[GGA-PBEsol] BaZnF4 (barium zinc fluoride) [Cmc21]: volume = 15 Å³ per atom; vs lab value: volume 14.72 Å³/atom (113 K, diffraction)
[EAM (force field)] Fe3CoPd4Ni4 [Pmm2], biaxial ε_∥ = -0.8%, (001) plane: volume = 13 Å³ per atom